[GW (G₀W₀@r2SCAN)] β-InSe (P63/mmc): calculated energy band gap = 1.5 eV; vs observed: band gap 1.34 eV (12 K, photoluminescence)
[HSE06] Eu2SI2 (R-3m): calculated energy band gap = 1.6 eV
[HSE06] RaAuF6 (P-1): calculated energy band gap = 2.6 eV
[r2SCAN] RbHf2(PO4)3 (R-3c): calculated energy band gap = 5.8 eV
[r2SCAN] MnPd3Zn2 (P4/mmm): calculated energy band gap = 0.0 eV
[HSE06] YBi(BO3)2 (R-3): calculated energy band gap = 5.2 eV
[r2SCAN] MgPd2Cu (I4/mmm): calculated energy band gap = 0.0 eV
[HSE06] Y6MnSi2S14 (P3): calculated energy band gap = 2.5 eV
[GW (G₀W₀@r2SCAN)] Sb2Se3 (P21/m): calculated energy band gap = 0.6 eV; vs observed: Sb2Se3 (phase not stated): band gap 1.2 eV (direct, approximate value)
[HSE06] Pb2PtNpO6 (C2/m): calculated energy band gap = 2.1 eV
[HSE06] K4PaU3Se8 (R-3m): calculated energy band gap = 0.0 eV
[HSE06] Sr8AuP5 (I-4): calculated energy band gap = 1.6 eV